Within optB88-vdW, HgZn3S2Te2 (R3m, no. 160) is found to have a calculated energy gap of 0.00 eV.

CoB (Cmcm, no. 63) was studied in DFT-r2SCAN, where its near-Fermi-level density of states (DOS, window half-width ≈ 0.2 eV) equals 0.326 states/eV per atom, its average v_F equals 3.291 10⁵ m/s, its Hill-averaged shear modulus G_H equals 165.8 GPa, its E_VRH equals 424.1 GPa, its ν_H equals 0.280 and its isotropic aggregate V_P equals 8.450 km s⁻¹.

SnHfO3 (R3m, no. 160) was studied in LAK, where its formation enthalpy equals -2.85 eV per atom.

SrHgF4 (P4/nmm, no. 129) (superlattice period 2 + 2) was studied in DFT (LDA) (remark: doubtful: it includes the strain energy of another functional's geometry), where its formation enthalpy equals -2.90 eV per atom.

Within HISS, CdY2Ag (P4/mmm, no. 123) (under biaxial strain of -1.2% in the (001) plane) is found to have a calculated energy gap of 0.00 eV.

Within DFT-PBEsol, CsKF2 (R-3m, no. 166) (constrained to the RbKF2 lattice) (remark: without LO-TO splitting) is found to have a top zone-centre optical mode of 270 1/cm.

In2Ga3N5 (Imm2, no. 44) was studied in r2SCAN0, where its calculated energy gap equals 2.58 eV. As measured, In2Ga3N5 (alloy, P63mc) has a band gap of 2.05 eV (film, optical transmission).

Li3PS4 (P-43m) was studied in MS2, where its mean atomic volume equals 19.5 Å³/atom.

LuPd2Si2 (I4/mmm) was studied in DFT-PBEsol, where its phonon contribution to the basal-plane electrical resistivity at 300 K equals 23.27 μΩ cm, its ρ_c (phonon-limited, 300 K) equals 9.758 μΩ cm, its total EPC strength λ equals 0.415 and its electron mean free path λ (300 K) equals 7.462 nm.

Within DFT-r2SCAN, NbTa2W3 (P-3m1) is found to have a phonon contribution to the basal-plane electrical resistivity at 300 K of 8.135 μΩ cm, a ρ_c (phonon-limited, 300 K) of 8.462 μΩ cm, a total EPC strength λ of 0.508 and an electron mean free path λ (300 K) of 9.628 nm.

AgAuIn2Te4 (Fmm2, no. 42) was studied in DFT-r2SCAN, where its ρ equals 6.159 g/cm^3, its average nearest-neighbor distance ⟨d_NN⟩ equals 2.668 Å, its a equals 8.893 Å, its lattice constant b equals 9.001 Å, its c lattice constant equals 14.08 Å and its mean Au–neighbor distance (3 nearest neighbors) equals 2.659 Å.

Ti2Ru3IrAl2 (P4/mmm) was studied in DFT-PBEsol (remark: without LO-TO splitting), where its top zone-centre optical mode equals 415 1/cm.

Within DFT-r2SCAN, La2RuPtSi6 (Amm2, no. 38) is found to have a calculated energy gap of 0.00 eV.

Within DFT-HSE06, AgCuGa2O4 (P-6m2, no. 187) (under biaxial strain of -3.6% in the (0001) plane) is found to have a mean atomic volume of 10.8 Å³/atom.

Within DFT-HSE06, Ca2PbCl6 (C2/m, no. 12) (constrained to the Ca2PbBr6 lattice) is found to have a calculated min. direct gap of 5.026 eV.

SnGe3Si6 (R3m) was studied in DFT-r2SCAN, where its a equals 3.974 Å, its c lattice constant equals 48.77 Å, its ρ equals 3.773 g/cm^3, its average nearest-neighbor distance ⟨d_NN⟩ equals 2.398 Å, its minimum first-shell distance around Si equals 2.344 Å and its longest Si bond length in the first coordination shell equals 2.507 Å.

Within DFT-r2SCAN, CaGaN (P4/nmm, no. 129) (remark: without LO-TO splitting) is found to have a top zone-centre optical mode of 723 1/cm.

CaLiPb (I4/mmm, no. 139) was studied in DFT-HSE06, where its calculated energy gap equals 0.00 eV.

Within HISS, Ba2Ag2IBr5 (Cm) (remark: doubtful: it includes the strain energy of another functional's geometry) is found to have an energy of mixing ΔE_mix (reference states: BaAgI3 and BaAgBr3, both in space group C2/m) of 7.120 meV/atom.

Within DFT-HSE06, CdInBiSe (R3m, no. 160) is found to have a near-Fermi-level density of states (DOS, window half-width ≈ 0.2 eV) of 0.035 states/eV per atom.

Within DFT-r2SCAN, Ag2InAlS2Se2 (P1) is found to have a mean atomic volume of 24.5 Å³/atom.

CaLa2ZrO6 (R3, no. 146) was studied in DFT-HSE06 (remark: doubtful), where its hole effective mass (harmonic mean over directions) equals 2.255 m0.

Within DFT-HSE06, SrCuCl4 (I4/mcm, no. 140) (remark: not the ground state) is found to have a calculated energy gap of 2.39 eV.

Within HLE17, InAu2AsSe4 (P1, no. 1) (remark: doubtful) is found to have an electron effective mass m* of 0.59 m0.